First-principles data

| compound | space group | case | theory | calculated band-gap energy [eV] | lab value |
|---|---|---|---|---|---|
| triclinic Be2Br3I | P1, #1 | - | HSE06+D3 | 6.12 | - |
| hexagonal NaBrF2 | P63/mmc, #194 | - | PBEsol | 1.55 | - |
| monoclinic Cd2ZnO3 | Cc, #9 | under an applied pressure of 2.5 GPa | HSE06 | 1.28 | - |
| rhombohedral Sr6Ca2N4Se | R3m, #160 | (0001)-plane biaxial strain: +1.6% | r2SCANh | 0.95 | - |
| tetragonal BaZrN2 | P4/nmm, #129 | - | PBEsol | 0.94 | band gap 1.97 eV (polycrystal, optical absorption edge) |
| tetragonal InAl2P2As | I-4m2, #119 | (110)-plane biaxial strain: -1.5% | SG4 | 1.20 | - |
| antiperovskite Sc3InN | Pm-3m, #221 | uniaxial strain ε = -1% along [111] | HSE06 | 0.00 | - |
| MnFe3Ni2Ge2 | Fmmm | - | PBEsol+DMFT | 0.00 | - |
| orthorhombic Cs2AuAs | Cmcm, #63 | under an applied pressure of 6 GPa | HISS+SOC | 1.16 | - |
| tetragonal BaAu2O4 | I41/a, #88 | uniaxial strain ε = +2.4% along [001] | PBEsol | 1.40 | - |
| trigonal HfTi2S6 | P-31m, #162 | under biaxial strain of -1.5% in the (0001) plane, other dimensions fixed | HLE16 | 0.37 | - |
| HfTiNb8 | Cmmm | +1.5% biaxial strain in the (010) plane | HSE03 | 0.00 | - |
| monoclinic In2AlGaP3As | Cm, #8 | (010)-plane biaxial strain: +0.5% | HSE06 | 1.69 | - |
| rhombohedral MgSc2O | R3m, #160 | - | WC | 0.00 | - |
| C2F6O3 | P-1 | at 6 GPa | HSE06+D3(BJ) | 7.86 | - |
| roquesite (copper indium sulfide) | - | under an applied pressure of 1.5 GPa | HSE06 | 1.28 | CuInS2 (chalcopyrite, I-42d) at ambient pressure: band gap 1.53 eV |